Computed values

We ran r²SCAN on Sr2Au4AgSn3 in P-4m2 and found that its length of lattice vector a is 4.730 Å and its c lattice constant is 10.99 Å.

We ran r²SCAN on the point defect Ga_Si in akimotoite (MgSiO3) (1 in 8) and found that its length of lattice vector a is 4.773 Å, its c lattice constant is 13.59 Å, its doped-site bond distance d_avg, averaged over the 6 nearest neighbours is 1.955 Å and its ΔV_atom/V_atom is 1.971 %.

When W3TaS4Se4 in Imm2, No. 44 is calculated with r2SCAN+D3(BJ), the length of lattice vector a is 3.273 Å, the lattice constant b is 25.41 Å and the c lattice constant is 5.663 Å.

When Cu2NiCo in R3m, No. 160 is calculated with GGA-PBEsol, the length of lattice vector a is 2.477 Å, the c lattice constant is 24.48 Å, the density is 9.372 g/cm3, the mean nearest-neighbour (NN) spacing is 2.449 Å and the minimum distance between any two atoms is 2.420 Å.

When the point defect Sn_Al in AlFe4Si3 in P4/mmm, No. 123 (1 in 4) is calculated with r²SCAN, the length of lattice vector a is 3.908 Å, the c lattice constant is 5.552 Å, the doped-site bond distance d_avg, averaged over the 8 nearest neighbours is 2.460 Å and the ΔV_atom/V_atom is 2.163 %.

When Zr3Pt2AuAl3 in P31m is calculated with r²SCAN, the length of lattice vector a is 6.835 Å and the c lattice constant is 4.012 Å.

We ran r²SCAN on the point defect C_O in Sn2La6NO in Fm-3m, No. 225 (1 in 4) and found that its length of lattice vector a is 10.21 Å, its doped-site bond distance d_avg, averaged over the 6 nearest neighbours is 2.554 Å and its ΔV_atom/V_atom is 1.310 %.

When Ti3Cu3S8 in R-3m is calculated with GGA-PBEsol, the length of lattice vector a is 6.898 Å, the c lattice constant is 17.39 Å, the density is 4.108 g/cm3, the mean nearest-neighbour (NN) spacing is 2.273 Å and the mean interatomic distance between copper and its 4 nearest neighbouring atoms is 2.285 Å.

When Pd9Co19Fe2 in P31m, No. 157 (close pair) is calculated with r²SCAN, the length of lattice vector a is 4.526 Å, the c lattice constant is 20.77 Å and the shortest Fe···Fe pair distance d_min is 2.613 Å.

When In3Sc4N7 in Immm, No. 71 is calculated with r²SCAN, the length of lattice vector a is 3.243 Å, the lattice constant b is 4.574 Å and the c lattice constant is 22.50 Å.

When the point defect Cd_Lu in M'-type TaLuO4 (1 in 4) is calculated with r²SCAN, the length of lattice vector a is 5.014 Å, the lattice constant b is 5.739 Å, the c lattice constant is 5.243 Å, the doped-site bond distance d_avg, averaged over the 8 nearest neighbours is 2.486 Å and the ΔV_atom/V_atom is 4.944 %.

We ran HSE on the point defect Ge_Mg (6-fold site) in Mg2SiO4 in Cmc2_1, No. 36 (1 in 20) and found that its length of lattice vector a is 2.770 Å, its lattice constant b is 9.481 Å, its c lattice constant is 9.416 Å, its doped-site bond distance d_avg, averaged over the 6 nearest neighbours is 2.218 Å and its ΔV_atom/V_atom is 2.174 %.

When the point defect Cd_Sn (site 5 of 5) in Sn5Rh3Y2 in P2_1, No. 4 (1 in 20) is calculated with r²SCAN, the length of lattice vector a is 4.420 Å, the lattice constant b is 7.180 Å, the c lattice constant is 13.43 Å, the doped-site bond distance d_avg, averaged over the 12 nearest neighbours is 3.095 Å and the ΔV_atom/V_atom is 0.016 %.

When Ir substituting for Ta in wolframite-type ScTaO4 in P2/c (12.5% Ir) is calculated with HSE, the length of lattice vector a is 4.789 Å, the lattice constant b is 5.675 Å, the c lattice constant is 5.114 Å, the doped-site bond distance d_avg, averaged over the 6 nearest neighbours is 1.963 Å and the ΔV_atom/V_atom is -0.350 %.

When the point defect Sn_As (6-fold site) in CdSr2As2 in Cmc2_1, No. 36 (1 in 12) is calculated with r²SCAN, the length of lattice vector a is 4.509 Å, the lattice constant b is 17.06 Å, the c lattice constant is 7.652 Å, the doped-site bond distance d_avg, averaged over the 2 nearest neighbours is 2.817 Å and the ΔV_atom/V_atom is 1.456 %.

We ran r2SCAN+D3(BJ) on the point defect La_Ta (site 2 of 2) in monoclinic TaTe2 in C2/m, No. 12 (5.56% La) (remark: doubtful: the cells may differ in a second way, such as a distortion that only some of them made, so their differences needn't come from the stated change) and found that its length of lattice vector a is 15.01 Å, its lattice constant b is 3.695 Å, its c lattice constant is 9.421 Å and its ΔV_atom/V_atom is 2.520 %.

When the point defect Ag_Zn in ZnCs2Si in Cmcm, No. 63 (1 in 8) is calculated with r²SCAN, the length of lattice vector a is 11.53 Å, the lattice constant b is 7.900 Å, the c lattice constant is 6.711 Å, the doped-site bond distance d_avg, averaged over the 2 nearest neighbours is 2.467 Å and the ΔV_atom/V_atom is 0.311 %.

We ran GGA-PBEsol on CoCrGe in P6_3/mmc, No. 194 and found that its length of lattice vector a is 4.046 Å and its c lattice constant is 5.003 Å. In the lab, it shows a = 4.092, c = 5.145 Å (300 K, diffraction).

When PbMoHf2 in P4/mmm, No. 123 is calculated with r²SCAN, the length of lattice vector a is 3.532 Å, the c lattice constant is 6.514 Å, the density is 13.49 g/cm3, the mean nearest-neighbour (NN) spacing is 2.944 Å and the mean interatomic distance between molybdenum and its 8 nearest neighbouring atoms is 2.903 Å.

We ran r²SCAN on the point defect Mg_Au in Sn4AuNi2 in R-3m, No. 166 (1 in 4) and found that its length of lattice vector a is 4.249 Å, its c lattice constant is 26.71 Å, its doped-site bond distance d_avg, averaged over the 8 nearest neighbours is 2.872 Å and its ΔV_atom/V_atom is 0.934 %.

We ran r²SCAN on the point defect Bi_Ge in GeSi4C4Sn in I-4, No. 82 (1 in 4) and found that its length of lattice vector a is 7.463 Å, its c lattice constant is 4.795 Å, its doped-site bond distance d_avg, averaged over the 4 nearest neighbours is 2.486 Å and its ΔV_atom/V_atom is 1.752 %.

We ran GGA-PBEsol on the point defect Sc_La (4-fold site) in NbLa3O7 in Cmcm, No. 63 (1 in 12) and found that its length of lattice vector a is 11.03 Å, its lattice constant b is 7.562 Å, its c lattice constant is 7.618 Å, its doped-site bond distance d_avg, averaged over the 4 nearest neighbours is 2.133 Å and its ΔV_atom/V_atom is -1.224 %.

We ran r²SCAN on the point defect Cr_Ti in corundum-type Ti2O3 (12.5% Cr) and found that its length of lattice vector a is 5.066 Å, its c lattice constant is 13.86 Å, its doped-site bond distance d_avg, averaged over the 6 nearest neighbours is 2.009 Å and its ΔV_atom/V_atom is -0.454 %.

We ran r²SCAN on Ga2PBi in I-42d, No. 122 and found that its length of lattice vector a is 5.903 Å and its c lattice constant is 11.63 Å.

When CsRbMgCdSb2 in Pmm2 is calculated with HSE, the length of lattice vector a is 4.902 Å, the lattice constant b is 4.905 Å, the c lattice constant is 8.948 Å, the density is 4.621 g/cm3, the mean nearest-neighbour (NN) spacing is 3.222 Å and the mean interatomic distance between rubidium and its 8 nearest neighbouring atoms is 3.793 Å.

When the point defect Pb_Ti (11-fold site) in SnTi2 in P6_3/mmc, No. 194 (1 in 24) is calculated with r²SCAN, the length of lattice vector a is 4.759 Å, the c lattice constant is 5.676 Å, the doped-site bond distance d_avg, averaged over the 11 nearest neighbours is 3.005 Å and the ΔV_atom/V_atom is 2.247 %.

We ran r²SCAN on WHfSi2C4 in P3m1, No. 156 and found that its length of lattice vector a is 3.215 Å, its c lattice constant is 10.99 Å, its density is 7.877 g/cm3, its mean nearest-neighbour (NN) spacing is 1.947 Å and its mean interatomic distance between tungsten and its 4 nearest neighbouring atoms is 2.025 Å.

When MgRh3In2 in Cmmm is calculated with r²SCAN, the length of lattice vector a is 4.489 Å, the lattice constant b is 13.46 Å, the c lattice constant is 6.323 Å, the density is 9.783 g/cm3, the mean nearest-neighbour (NN) spacing is 2.728 Å and the minimum distance between any two atoms is 2.713 Å.

When CuPtRhNb in I-4m2, No. 119 is calculated with r²SCAN, the length of lattice vector a is 3.934 Å and the c lattice constant is 7.480 Å.

When In2SiO5 in P-1, No. 2 is calculated with r²SCAN, the length of lattice vector a is 6.292 Å, the lattice constant b is 7.685 Å and the c lattice constant is 8.609 Å.

When the point defect S_Te (site 2 of 2) in Cd5SeTe4 in Cm, No. 8 (1 in 12) is calculated with r²SCAN, the length of lattice vector a is 7.865 Å, the lattice constant b is 22.73 Å, the c lattice constant is 4.546 Å, the doped-site bond distance d_avg, averaged over the 4 nearest neighbours is 2.586 Å and the ΔV_atom/V_atom is -2.117 %.

When the point defect Ga_Al (next to 2 Co, 2 Ni and 4 Pt) in Al6Ni2Pt3Co in C2/m, No. 12 (1 in 12) is calculated with r²SCAN (remark: not the ground state), the length of lattice vector a is 7.282 Å, the lattice constant b is 12.65 Å, the c lattice constant is 4.217 Å, the doped-site bond distance d_avg, averaged over the 8 nearest neighbours is 2.593 Å and the ΔV_atom/V_atom is 0.185 %.